Calculated properties

AlTeBr [Pbca]
functional: HSE06+D3
formation energy per atom: -0.81 eV per atom

ZrSnTe3 [P21/m]
functional: HSE06 hybrid DFT
formation energy per atom: -0.71 eV per atom

α′-gallium sesquisulfide [Cc]
functional: r2SCAN meta-GGA
formation energy per atom: -0.81 eV per atom
experiment: formation enthalpy = -516 kJ/mol (298 K, thermochemical tables)

YTiOsO6 [P312]
functional: HSE06 hybrid DFT
formation energy per atom: -2.51 eV per atom

Sc7Zn3B12 [Pmmm]
functional: r2SCAN meta-GGA
formation energy per atom: -0.75 eV per atom

Ga4Al2O9 [P-3c1]
functional: HSE06 hybrid DFT
formation energy per atom: -2.33 eV per atom

Ca3Y3Bi2Te4 [P-3m1]
functional: rev-vdW-DF2
formation energy per atom: -1.42 eV per atom

KC6 [P6/mmm]
functional: r2SCAN meta-GGA
formation energy per atom: -0.04 eV per atom

TlGaSi2O6 [P1]
functional: r2SCAN meta-GGA
formation energy per atom: -2.48 eV per atom

PdPtBe4 [F222]
functional: r2SCAN meta-GGA
formation energy per atom: -0.54 eV per atom

GeSeS [Pnna]
functional: vdW-DF-cx
formation energy per atom: -0.26 eV per atom

GeSbTe3 [R-3]
functional: HSE06+D3
formation energy per atom: -0.09 eV per atom